At the B3LYP-D4/C-PCM level, the aqueous cleavage of the Si-O bond of Si(OH)3-OB(OH)2 (a cluster model of borosilicate glass) by F⁻ with NH4⁺ (associative reaction path, 1 M etchant as a preformed complex, 3 added explicit waters) (remark: this method missed its lab check) shows a Gibbs energy rise at 25 °C (between the two points that set ωB97M-V's barrier) of 56.5 kJ/mol.
According to HSE06 hybrid DFT, a Si dangling bond (backed by three Si, a centre of the Pb family) with N in place of the Si near the interface of interface between Si2N2O and Si(001) (depth in Si = 0.9 Å, relative to interface 1) (remark: one site in one model; one charge is only metastable; this method missed its lab check) has a transition level above valence band of Si (-1/-2) of 1.17 eV.
At the r2SCAN meta-GGA level, an aluminum substitutional on gallium complexed with a nitrogen interstitial in wurtzite GaN [P63mc, #186] (charge +1, Cs symmetry, local vibrational mode: the highest of 6, mainly a stretch of N-N) shows a harmonic wavenumber of 1504 cm-1, a harmonic wavenumber (¹⁵N in place of ¹⁴N at the defect's N) of 1478 cm-1 and a harmonic wavenumber (¹⁵N in place of ¹⁴N at an N 1.27 Å from the defect's N) of 1479 cm-1.
At the RPBE on rescaled rev-vdW-DF2 geometries level, S out-diffusion at the Ru(0001) surface (1.7 S atoms/nm², from the most stable site 2.15–4.3 Å below the surface to the most stable surface site) (remark: not checked against measurements; metastable, as a structure with a displaced host atom lies lower; the saddle leads to a state with a displaced host atom; not the effective barrier, as the route passes a lower minimum that would trap the atom) shows an energy of the saddle point relative to the starting site (without zero-point energy) of 0.10 eV.
At the r2SCAN+rVV10 level, the band of the bend of OH bonded to Si (one mode per cell) at the reacting site before the step O-H* + SiMe3(NMe2) → O-SiMe3* + HNMe2 on α-quartz SiO2(10-10) with 7.6 vicinal silanols per nm² (1.3 nm² cell) (remark: not checked against measurements) shows an infrared intensity (per cell, field normal to the surface) of 16 km/mol.
At the r2SCAN+rVV10 on rev-vdW-DF2 geometries level, an ordered monolayer of the carboxylic acid C7H6O2 (R-COOH → RCOO* + ½ H2, R = phenyl) on bare Mo2N(001) in its β phase (3.69 × 10¹⁴ molecules/cm², 2 per cell) (remark: this kind of calculation missed its lab check; r2SCAN+rVV10's magnetism here may be an artefact; such changes were mostly too negative) shows a change in work function on coating of -0.92 eV.
At the DFT (PBEsol) level, Ti5Si3 [P63/mcm, #193] (Mn5Si3 prototype) shows a lattice constant a of 7.407 Å and a lattice constant c of 5.069 Å. Measurements on Ti5Si3 (P63/mcm) find a = 7.452, c = 5.142 Å.
At the r2SCAN-D4/SMD//B3LYP-D4 with 12 explicit outer waters level, the aqueous equilibrium [Bi(C2HO4)(H2O)6]²⁺ ⇌ [Bi(C2O4)(H2O)6]⁺ + H⁺ (ligand, in any protonation state: oxalate) (remark: the same calculation in ωB97M-V/SMD missed its lab check; the method's mean absolute error on like measurements is 2.6 log units) shows a pKa at 25 °C of -4.2.